DFT results

cubic yttrium sesquioxide [Ia-3, cubic] (at the r²SCAN equilibrium geometry) was studied in CAM-B3LYP, where its computed bandgap energy equals 8.8 eV. When Y2O3 (Ia-3) is measured, the band gap is 5.6 eV (cubic).

Within CAM-B3LYP, hexagonal perovskite Ba5Nb4O15 (at the r²SCAN equilibrium geometry) is found to have a computed bandgap energy of 7.2 eV. Measurements on Ba5Nb4O15 (P-3m1) find a band gap of 3.59 eV (powder, UV-vis diffuse reflectance).

Within revPBE, half-Heusler titanium cobalt antimonide is found to have a lattice constant a of 5.924 Å. Experiment gives TiCoSb (F-43m) a = 5.883 Å (C1b half-Heusler, X-ray powder diffraction).

Within rev-vdW-DF2, cryolite-type potassium hexafluoroyttrate [P21/c, monoclinic] is found to have a formation energy from the elements of -3.5 eV atom⁻¹.